In experiments on ZrSiS (P4/nmm), the bulk modulus is 141 GPa (tetragonal PbFCl-type, high-pressure synchrotron XRD). When ZrSiS (P4/nmm, no. 129) is calculated with PET-OMat-S (machine-learned potential), the incompressibility is 130 GPa.

When MoW<sub>2</sub>N<sub>3</sub> (P-6m2, no. 187) is calculated with SevenNet-l3i5 (machine-learned potential), the elastic stiffness constant C<sub>44</sub> is 69.73 GPa, the isotropic Poisson ratio (VRH) is 0.380, the polycrystalline longitudinal elastic wave velocity v<sub>l</sub> is 6.146 km s⁻¹, the v<sub>t</sub> (polycrystal) is 2.708 km s⁻¹ and the θ<sub>D</sub> from the mean sound velocity is 417.0 K.

We ran PBE on Zn<sub>3</sub>V<sub>4</sub>Ti (Ibam, no. 72) and found that its volume per atom is 14.3 Å³/atom.

We ran GFN1-xTB (tight binding) on AsGa<sub>3</sub>N<sub>4</sub> (P3m1, no. 156) and found that its lowest zone-center optical phonon frequency (negative if imaginary) is -84.36 1/cm.

As measured, unstrained AgLaOS (P4/nmm) has a volume of 18.53 Å³/atom (diffraction). We ran PET-OMat-S (machine-learned potential) on AgLaOS (P3m1, no. 156) (+1.6% biaxial strain parallel to (0001)) and found that its volume per atom is 22.9 Å³/atom.

We ran r²SCAN on Y<sub>3</sub>CF<sub>5</sub> (P-62m, no. 189) (at 4 GPa) (remark: doubtful) and found that its harmonic mean of the directional hole effective masses is 0.625 m_0.

When Hf<sub>2</sub>LaNaO<sub>6</sub> (P4/mmm, no. 123) is calculated with SevenNet-0 (machine-learned potential), the volume per atom is 13.9 Å³/atom.

When AlCuCo (P3m1, no. 156) is calculated with PET-OMat-S (machine-learned potential), the elastic stiffness constant C<sub>44</sub> is 53.98 GPa, the isotropic Poisson ratio (VRH) is 0.326, the polycrystalline longitudinal elastic wave velocity v<sub>l</sub> is 5.510 km s⁻¹, the v<sub>t</sub> (polycrystal) is 2.799 km s⁻¹ and the θ<sub>D</sub> from the mean sound velocity is 403.6 K.

When InGaN2 (Cm) (-0.5% uniaxial strain along [001]) is calculated with GFN1-xTB (tight binding), the strain energy per atom is 0.108 meV/atom and the uniaxial stress (tension positive) is -0.453 GPa.

When NiMnS<sub>2</sub> (R3m, no. 160) is calculated with LDA (remark: not the ground state), the N(E) within ~0.2 eV of E<sub>F</sub> is 0.782 states/eV per atom, the average Fermi velocity is 2.490 10⁵ m/s, the degree of spin polarisation around E<sub>F</sub> is 4.94 % and the largest local spin magnetic moment μ<sub>spin</sub> is 1.859 μ_B.

We ran r²SCAN on a freestanding sheet of MoW<sub>3</sub>S<sub>7</sub>Te (remark: doubtful) and found that its harmonic mean of the directional hole effective masses is 2.708 m_0.

Experiment gives InAs (F-43m) a shear modulus of 28 GPa and a Young's modulus of 74 GPa. We ran GFN1-xTB (tight binding) on wurtzite InAs (P63mc) and found that its Hill shear modulus is 14.89 GPa, its Young's modulus (Voigt–Reuss–Hill average) is 40.84 GPa, its elastic stiffness constant C<sub>11</sub> is 73.66 GPa, its elastic stiffness constant C<sub>12</sub> is 44.07 GPa, its elastic stiffness constant C<sub>13</sub> is 37.70 GPa and its elastic stiffness constant C<sub>33</sub> is 90.80 GPa.

When IrHfSi<sub>2</sub> (Pmma, no. 51) is calculated with SevenNet-l3i5 (machine-learned potential) (remark: doubtful: it relaxed to a cell whose proportions differ from the given one's by over 8%), the volume per atom is 16.5 Å³/atom.

When Ni<sub>2</sub>CoSi<sub>6</sub> (P-3m1, no. 164) (-1.2% [0001] uniaxial strain) is calculated with GFN1-xTB (tight binding), the volume per atom is 14.4 Å³/atom.

When In<sub>2</sub>GeSiO<sub>7</sub> (Cm, no. 8) (+1% biaxial strain parallel to (001)) is calculated with SevenNet-0 (machine-learned potential), the strain energy per atom is 1.285 meV/atom and the mean in-plane stress σ<sub>∥</sub> (positive = tensile) is 1.597 GPa.

We ran vdW-DF2 on GeSnS<sub>3</sub>Se (P3m1, no. 156) (remark: doubtful: it includes the strain energy of another functional's geometry) and found that its formation energy from the elements is -0.10 eV/atom.